When CaMn2O4 (Pbcm) is measured, the volume is 10.89 Å³/atom (293 K, diffraction). According to rVV10, marokite (CaMn2O4) has a cell volume per atom of 11.2 A^3/atom.

In experiments on LiAlO2 (P41212), a = 5.169, c = 6.268 Å (γ). According to DFT (r2SCAN), LiAlO2 in P41212 has a c of 6.248 Å.

According to DFT (PBEsol), MgGa2S4 in C2/c (on the r2SCAN structure) (remark: on the structure from r²SCAN, of the electrons alone, at long wavelengths) has a refraction index of 2.40 and a Δn of 0.0906.

At the DFT (r2SCAN) level, Cl4 Cu1 Rb2 in Cmce shows an E_form of -1.63 eV/atom.

As measured, H3 Li1 O6 Se2 (Pc) has a formation enthalpy of -1371.7 kJ/mol (single crystal, 298.15 K, solution calorimetry). According to vdW-DF3-opt2, H3 Li1 O6 Se2 in Pc has an E_form of -1.14 eV/atom.

In the lab, CuBr (F-43m) shows a formation enthalpy of -104.6 kJ/mol (sphalerite). According to rVV10, γ-CuBr has an E_form of -0.23 eV/atom.

As measured, Al2 Gd1 (Fd-3m) has a C11 of 169.3 GPa (4 K, measured elastic constants) and a C12 of 34.92 GPa (4 K, measured elastic constants). According to BLYP, Al2 Gd1 in Fd-3m has a rigidity modulus μ of the isotropic aggregate of 47.4 GPa, a Young's modulus (isotropic average) of 115 GPa, an aggregate Poisson's ratio of 0.210, a C11 of 137 GPa, a C12 of 30.5 GPa and a C13 of 30.5 GPa.

In experiments on KTiO(AsO4) (Pna21), the size of the birefringence is 0.0863 (at 1064 nm). According to DFT (r2SCAN), KTP-type KTiO(AsO4) (crystal structure from r2SCAN with D4 dispersion) (remark: of the electrons alone, at long wavelengths) has a refraction index of 1.88 and a Δn of 0.118.

As measured, B11 Ba4 F1 O20 (Cmc21) has a volume of 12.04 Å³/atom (296 K, diffraction). At the BEEF-vdW level, B11 Ba4 F1 O20 in Cmc21 shows a cell volume per atom of 12.6 A^3/atom.

According to HSE06, corrected for spin-orbit coupling, O7 Ti2 Yb2 in Fd-3m has an E_form of -3.36 eV/atom.

Experimentally, Ta2C (P-3m1) has a volume of 13.77 Å³/atom (293 K, diffraction). According to optB88-vdW, alpha-Ta2C in P-3m1 has a cell volume per atom of 13.9 A^3/atom.

At the optB88-vdW level, EuGa2Se4 in Fddd shows a local spin moment on Eu of 6.83 Bohr magnetons.

In the lab, ScB2 (P6/mmm) shows a = 3.148 Å (AlB2 type, X-ray powder diffraction). According to optB86b-vdW, AlB2-type ScB2 in P6/mmm has a cell length a of 3.138 Å and a c of 3.508 Å.

When Li2CO3 (C2/c) is measured, a = 8.345, b = 4.975, c = 6.16 Å (4 K, neutron powder diffraction, on the paper's own axes). According to revPBE+D3, zabuyelite (Li2CO3) has a cell length a of 8.412 Å, a b of 4.995 Å, a c of 6.087 Å and a crystallographic angle β of 115.71 deg.

In the lab, TbFeO3 (Pnma) shows a volume of 11.39 Å³/atom (diffraction). At the revPBE level, TbFeO3 in Pnma shows a cell volume per atom of 11.8 A^3/atom.

According to PBE0, Ca1 Cu1 O7 P2 in P21/c (remark: in its own antiferromagnetic order) has a net magnetization of 0.00 μ_B/atom.